First-principles data

An atomically thin sheet of monoclinic BiSbTe3 [P2_1/m, monoclinic] (1L) was studied in DFT (LDA), where its calculated smallest direct gap equals 1.012 eV.
The (110) surface of cubic diamond (C) (H-passivated thin film, t = 3.8 Å) was studied in vdW-DF-cx (remark: doubtful), where its calculated smallest direct gap equals 3.733 eV. Experiment gives bulk C (diamond, Fd-3m) a smallest direct gap of 7.5 eV (approximate).
The (001) surface of MgO [Fm-3m] (4.2 Å film) was studied in DFT (r2SCAN), where its calculated smallest direct gap equals 4.009 eV. As measured, bulk MgO (rock-salt, Fm-3m) has a band gap of 7.8 eV (approximate).
the (10-11) hexagonal La2O2S surface (6.2 Å thick film) was studied in PBE0@PBE, where its calculated smallest direct gap equals 5.199 eV.
Within HSE06@PBE, the (100) surface of guanajuatite (Bi2Se3) (17.5 Å thick film) is found to have a calculated smallest direct gap of 1.584 eV. In experiments on bulk Bi2Se3 (trigonal layered, R-3m), the band gap is 0.2 eV (optical measurement).
the (010) monoclinic NaLiAl2O4 surface [C2/m, monoclinic] (4.3 Å thick film) was studied in HSE06@PBE, where its calculated smallest direct gap equals 4.056 eV.
Within DFT-PBEsol, a (11-20) slab of ordered Mg0.5Zn0.5Se (≈8 Å thick, Se → O substitution at the outermost Se sites) is found to have a calculated smallest direct gap of 2.215 eV.
The (11-20) surface of InGaAs2 [P3m1] (10.5 Å film) was studied in DFT-PBE, where its calculated smallest direct gap equals 0.817 eV. In experiments on Ga0.5In0.5As (alloy, F-43m), the band gap is 0.72 eV (polycrystal, 300 K, direct, n = 5e16 to 2.5e18 cm-3, photoconductivity).
orthorhombic InGaPAs [Pmn2_1, orthorhombic] was studied in HSE06@PBE, where its calculated smallest direct gap equals 0.929 eV.
rhombohedral CdCl2 [R-3m, rhombohedral] was studied in PBEsol+D3(BJ), where its calculated smallest direct gap equals 3.709 eV. Experimentally, CdCl2 (R-3m) has a band gap of 6.4 eV (single crystal, near-normal-incidence reflectance).
monoclinic HfSnO4 [P2_1/m, monoclinic] was studied in PBE0@PBE, where its calculated smallest direct gap equals 5.009 eV.
Within HSE06@PBE, an atomically thin sheet of hexagonal BN [P-6m2, hexagonal] (3 monolayers) is found to have a calculated smallest direct gap of 5.960 eV. Experimentally, BN (hexagonal (h-BN), P63/mmc) has a smallest direct gap of 6.4 eV (film, 300 K, photocurrent spectroscopy).